First-principles data

compound & space group & system & theory & remark & result & lab value \\
\hline
trigonal AlB3N2As2 & P3m1 & on the lattice of AlB3N2P2 & LDA & - & calculated E_gap 0.17 eV & - \\
InAlN2 & P3m1 & +1.5% uniaxial strain along [0001] & PBEsol & - & avg. transverse strain εT -0.367 % & - \\
HfSn2S5Se & - & two-dimensional crystal, -2.4% biaxial strain in its plane & WC & doubtful & conduction band minimum below the vacuum level 5.47 eV & - \\
MnP-type NiSi & Pnma & - & LDA & - & cell volume per atom 11.6 Å³ per atom & volume = 12.15 Å³/atom (diffraction) \\